DFT results

We ran DFT (r2SCAN) on PrGaTe2 in P21/m (remark: 4f levels left out) and found that its calculated smallest valence-to-conduction band separation at the same k-point is 1.14 eV.
We ran r2SCAN+rVV10 on Mg3CdSe4 in P-43m and found that its κ_ph,a (300 K, r2SCAN BTE) is 8.50 W m⁻¹ K⁻¹, its r2SCAN lattice thermal conductivity κ_L in the b direction at room temperature from the phonon Boltzmann equation is 8.50 W m⁻¹ K⁻¹, its lattice contribution to the c-axis thermal conductivity at room temperature from Boltzmann transport theory at the r2SCAN level is 8.50 W m⁻¹ K⁻¹, its r2SCAN BTE mean free path Λ_50 at 50% thermal conductivity accumulation at room temperature is 92.7 nm, its Tr(κ_L)/3 of the isotopically pure material at room temperature (BTE, r2SCAN functional) is 8.86 W m⁻¹ K⁻¹ and its 4-phonon to total scattering rate ratio for heat-carrying modes (phonon BTE, r2SCAN, 300 K) is 17.2 %.
As measured, MnGeO3 (C2/c) has an ordered moment of 4.29 μB (for Mn, 4 K, neutron powder diffraction). When monoclinic MnGeO3 is calculated with r2SCAN+U, the maximum local moment m_max is 4.22 μ_B, the spontaneous magnetization is 0.00 T and the energy change from FM to the most stable non-FM ordering is -15 meV per magnetic atom.
We ran Meep, on r2SCAN+U with the gap of HSE06 on CaCoSi2O6 pyroxene and found that its wire-grid polarizer extinction ratio at 193 nm is 1.8 dB and its wire-grid transmission for the passed polarisation at 193 nm is 86 %.
When Hf2TiN in Immm is calculated with DFT (r2SCAN), the current spin polarisation (positive for majority spin) is 0.00 %, the minimum plasma frequency over all directions is 2.85 eV, the max. eigenvalue of the ω_p tensor is 4.66 eV, the ρλ product is 16.6 10⁻¹⁶ Ω m², the product of bulk resistivity and mean free path along the most favourable axis is 9.6 10⁻¹⁶ Ω m² and the ρλ along the worst axis is 28.8 10⁻¹⁶ Ω m².
We ran hybrid DFT (HSE06) on Mg2ZnP2 in P3m1 (temperature: 300) and found that its HSE06 κ_ph(300 K) along the crystallographic c axis from the Peierls–Boltzmann equation is 1.45 W m⁻¹ K⁻¹.
When BiInTe in Pnma is calculated with G0W0@r2SCAN, with spin-orbit coupling where it matters, at 300 K, the m*_DOS (electrons, G0W0) is 0.38 m0.
We ran r2SCAN+rVV10 on Zn2BeO3 in Cmc21 and found that its atomic volume is 10 A^3/atom.
When Ca5In2Sb6 in Pbam is calculated with r2SCAN+rVV10 with independent particles and HSE06's gap, where absorption reaches 1 per μm (remark: 0.42 eV above the gap), the threshold energy hν for an absorption coefficient of 1 per micron is 1.05 eV.
When fluorite-type CoSi2 in Fm-3m is calculated with DFT (r2SCAN), the ω_p,mid/ω_p,max (principal values) is 1, the solar absorptance of a flat surface is 42 %, the light transmittance τ_v of a layer of thickness 200 nm under daylight illumination is 1 %, the quasi-static Q_LSPR (−ε_1/ε_2) at 555 nm is 0.00, the R(555 nm) is 25 % and the ΔR between polarizations at 555 nm is 0 points.
We ran r2SCAN+U on the (110) surface of RbCuO2 in Cmcm and found that its γ_surf is 0.2 J/m^2.
When ordered Bi2Se1.5S1.5 in R3m is calculated with r2SCAN+rVV10, the r2SCAN BTE mean free path Λ_50 at 50% thermal conductivity accumulation at room temperature is 40.1 nm, the Tr(κ_L)/3 of the isotopically pure material at room temperature (BTE, r2SCAN functional) is 2.05 W m⁻¹ K⁻¹ and the 4-phonon to total scattering rate ratio for heat-carrying modes (phonon BTE, r2SCAN, 300 K) is 7.3 %.
We ran hybrid DFT (HSE06) on Li2CaSiO4 in I-42m and found that its calculated band gap is 7.2 eV.
We ran time-dependent r2SCAN on VO2(M) and found that its position of the main maximum of −Im(1/ε) in TD-DFT is 28.4 eV.
When La3Si2O in C2/c is calculated with hybrid DFT (HSE06), the calculated band gap is 0.0 eV.
When Ba3RuO7 in P4/mbm is calculated with DFT (r2SCAN), the net spin moment is 0.0 μB per atom.
When Sm11Ni4In9 in Cmmm is calculated with Meep, on r2SCAN, the contrast of the reticle's dense line/space pattern is 93.0 % and the mask-induced best-focus difference between two pitches is 13.4 nm.
When ZnO2 in Pa-3 is calculated with DFT (r2SCAN), the net spin moment is 0.0 μB per atom.
When CaPtSi3 in I4mm is calculated with DFT (r2SCAN), the net spin moment is 0.0 μB per atom.
When ErNi2P2 in I4/mmm is calculated with Meep, on r2SCAN+rVV10, the wire-grid polarizer extinction ratio at 365 nm is 26.9 dB and the wire-grid transmission for the passed polarisation at 365 nm is 65 %.
We ran DFT (r2SCAN) on Ti5Si2C3 in R-3m and found that its r2SCAN square-wire resistivity ρ (w = 8 nm, T = 300 K, any SOC correction included) is 27.3 uOhm cm, its r2SCAN Drude scattering time τ of electrons at room temperature, including any SOC correction is 16.3 fs, its Ziman resistivity ρ_e-ph at T = 77 K (r²SCAN plus SOC correction, if any) is 2.08 uOhm cm, its plasma frequency (r2SCAN, with any SOC correction) is 4.04 eV, its (1/ρ)(dρ/dT) of the phonon-limited resistivity at room temperature in r2SCAN with any SOC correction is 0.412 % per K and its maximum-to-minimum directional resistivity ratio is 3.20.
When the (010) surface of Lu3HfAs4 in Cmmm is calculated with DFT (r2SCAN), the γ_surf is 0.8 J/m^2.
We ran DFT (r2SCAN) on V6Si5 in Ibam and found that its hardening of the highest Raman-active phonon for 1% linear compression is 21.7 cm^-1.
We ran r2SCAN+U on Y2NiMnO6 in P21/c (remark: without LO-TO splitting) and found that its maximum zone-center phonon frequency (no LO-TO splitting) is 645 cm^-1.